First-principles data

As measured, BaAg2Ge2 (I4/mmm) has a volume of 22.42 Å³/atom (diffraction). Within DFT (r2SCAN), BaAg2Ge2 (space group Fmmm) is found to have an average volume per atom of 23.0 Å^3/atom.

Within hybrid DFT (HSE06), a neutral Nb vacancy in Ta2NbN3 (space group P63/mmc) (48-atom cell) is found to have a DOS within ~0.4 eV of EF of 0.226 states/eV per atom.

A neutral N-on-Sc antisite in YScGa2N4 (space group P2/m) (32-atom cell, from the pure elements) was studied in hybrid DFT (HSE06) (remark: doubtful: it includes the strain energy of another functional's geometry), where its formation energy equals 7.31 eV.

Within hybrid DFT (HSE06), Pd3NiSi4 (space group Pm) is found to have a DOS within ~0.4 eV of EF of 0.228 states/eV per atom.

A (110) slab of Sr2AuBi (space group Fm-3m) (thickness t = 13.9 Å) was studied in HSE12s, where its valence band maximum below the vacuum level equals 3.19 eV.

Within r2SCAN+SOC, Re_Co in A15 V3Co (substitution level 1/8) is found to have a DOS within ~0.4 eV of EF of 0.865 states/eV per atom.

The (101) surface of Nb4SiBi2 (space group I4/mcm) (11.1 Å film) was studied in GAM, where its E_vac − EF equals 3.80 eV.

Within HLE17, an ultrathin sheet of ordered MoS0.5Te1.5 (space group C2/m) (4-layer) is found to have a valence band maximum below the vacuum level of 5.57 eV.

Within DFT (r2SCAN), a (11-20) slab of Hf2TiSiC4 (space group P3m1) (thickness t = 6.8 Å) is found to have a surface energy σ of 1.74 J m⁻².

Within HSE06+D3(BJ), Ga5Al3Se4S4 (space group P3m1) is found to have a calculated maximum gap around the Fermi energy of 1.658 eV and a calculated energy gap between occupied and unoccupied states of 1.658 eV.

Sr3GeN3 (space group R-3) was studied in HISS, where its calculated energy gap between occupied and unoccupied states equals 1.064 eV.

Within DFT (r2SCAN), the (101) surface of PtAuSn4 (space group P4/mmm) (15.2 Å film) is found to have a mean nearest-neighbour (NN) spacing of 2.802 Å, a film thickness t from the outermost nuclear positions of 13.51 Å and a closest atom–atom distance of 2.704 Å.

La4As2SbBi (space group P2/m) was studied in DFT (r2SCAN), where its a equals 7.820 Å, its b lattice parameter equals 4.516 Å and its lattice constant c equals 7.877 Å.

A neutral Zr vacancy in Zr2Ru3PdSi3 (space group Amm2) (36-atom cell, from the pure elements) was studied in DFT (PBEsol), where its formation energy equals 3.26 eV.

Within hybrid DFT (HSE06), a (010) slab of Ca2AlSi (space group Amm2) (thickness t = 6.6 Å) (remark: doubtful: it includes the strain energy of another functional's geometry) is found to have a surface energy σ of 0.94 J m⁻².

A (11-20) slab of FrRuF6 (space group R-3m) (thickness t = 4.1 Å) was studied in hybrid DFT (HSE06), where its mean nearest-neighbour (NN) spacing equals 2.019 Å, its film thickness t from the outermost nuclear positions equals 2.588 Å and its closest atom–atom distance equals 1.852 Å.

V_Pt^{×} (site 5 of 5) in La2Pt8P (space group Cm) (periodic cell with 33 atoms) was studied in DFT (r2SCAN), where its mean outward relaxation of the nearest neighbours around the defect equals -0.043 Å and its max. displacement of host atoms equals 0.080 Å.

Within HISS, a (100) slab of Zn2SnSiAs4 (space group I-42m) (thickness t = 8.5 Å) (remark: doubtful: it includes the strain energy of another functional's geometry) is found to have a surface energy σ of 0.93 J m⁻².

Within DFT (PBEsol), a (110) slab of Pb2Sn2SSe3 (space group P4mm) (thickness t = 9.0 Å) is found to have a calculated lowest direct bandgap of 0.502 eV.

RuOs2P12 (space group P-1) was studied in DFT (r2SCAN), where its electron effective mass m* equals 0.50 m_0.

Within HSE06+D3(BJ), an ultrathin sheet of N2SI2 (space group P2_1/c) (1-layer-thick film) is found to have a calculated band gap of 2.74 eV.

Within hybrid DFT (HSE06), a (101) slab of BaScP (space group P4/nmm) (thickness t = 7.8 Å) is found to have a DOS within ~0.2 eV of EF of 0.905 states/eV per atom.

Within DFT (r2SCAN), Zr3TaW8 (space group P3m1) is found to have a DOS within ~0.4 eV of EF of 0.493 states/eV per atom and a mixing energy relative to TaW2 and ZrW2 in the P63/mmc structure of -7.937 meV/atom.

Within r2SCAN+D3(BJ), an ultrathin sheet of W2Mo3S6Se4 (space group Cm) (2-layer) is found to have a cleavage energy of 0.47 J m⁻².